Computed values

Fe1 Mn3 (space group Pmmm, orthorhombic) was studied in DFT-r2SCAN, where its bulk modulus equals 83 GPa.
Within r²SCAN+U, Co5 Ni10 O16 (space group R3̄m, rhombohedral) is found to have a bulk modulus of 198 GPa.
Within DFT-r2SCAN, Sc6Pd7Al16 (space group Fm-3m) is found to have a bulk modulus of 114 GPa.
Within DFT-r2SCAN, O6 Sc1 Ti2 V1 (space group R3, rhombohedral) is found to have a bulk modulus of 202 GPa.
Li1 Sc1 Te2 (space group R3̄m, rhombohedral) was studied in DFT-r2SCAN, where its bulk modulus equals 37 GPa.
Within r²SCAN+rVV10, Ca1 Sc2 Se4 (space group P2/m, monoclinic) is found to have a bulk modulus of 52 GPa.
Within r²SCAN+rVV10, Ge1 Nb3 S6 (space group R3̄c, rhombohedral) is found to have a bulk modulus of 70 GPa.
KY3Si4 (space group Pmmn) was studied in DFT-r2SCAN, where its bulk modulus equals 48 GPa.
Within DFT-r2SCAN, Heusler Rh₂MnGe is found to have a bulk modulus of 209 GPa.
Within DFT-r2SCAN, B2 Ge1 Mg1 O6 (space group R3̄, rhombohedral) is found to have a bulk modulus of 168 GPa.
Within r²SCAN+rVV10, Sb1 Sc3 Te3 (space group P3̄, trigonal) is found to have a bulk modulus of 47 GPa.
Within r²SCAN+rVV10, Ag1 La3 Sb2 Te2 (space group I2₁2₁2₁, orthorhombic) is found to have a bulk modulus of 55 GPa.
Within DFT-r2SCAN, Ca13Cd4O17 (space group P4/mmm) is found to have a bulk modulus of 101 GPa.
Cl1 Cu1 O3 U1 (space group Imma, orthorhombic) was studied in r²SCAN+rVV10, where its bulk modulus equals 64 GPa.
Within DFT-r2SCAN, La4Zn2O (space group I4/mmm) is found to have a bulk modulus of 58 GPa.
Within r²SCAN+rVV10, ordered CuAlTe₁.₅S₀.₅ (space group C2, monoclinic) is found to have a bulk modulus of 65 GPa.
Cd1 Cu4 Tm1 (space group F4̄3m, cubic) was studied in DFT-r2SCAN, where its bulk modulus equals 120 GPa.
F2 Mg1 (space group Pnma, orthorhombic) was studied in r²SCAN+rVV10, where its bulk modulus equals 45 GPa. Experimentally, F2 Mg1 (P42/mnm) has a bulk modulus of 105.1 GPa (Brillouin scattering at room temperature).
Within DFT-r2SCAN, TiPt2Cd (space group P4/mmm) is found to have a bulk modulus of 170 GPa.
Within DFT-r2SCAN, B14 O1 (space group R3m, rhombohedral) is found to have a bulk modulus of 179 GPa.
Hf1 Se4 Ta1 (space group P2/m, monoclinic) was studied in r²SCAN+D4, where its bulk modulus equals 35 GPa.
Bi1 C8 Pb1 Te6 Zr16 (space group Amm2, orthorhombic) was studied in DFT-r2SCAN, where its bulk modulus equals 139 GPa.
Within r²SCAN+rVV10, TlPa2O6 (space group P-3m1) is found to have a bulk modulus of 138 GPa.
Within DFT-PBEsol, austenitic Ni₂MnGa is found to have a bulk modulus of 183 GPa. As measured, it has a bulk modulus of 133 GPa.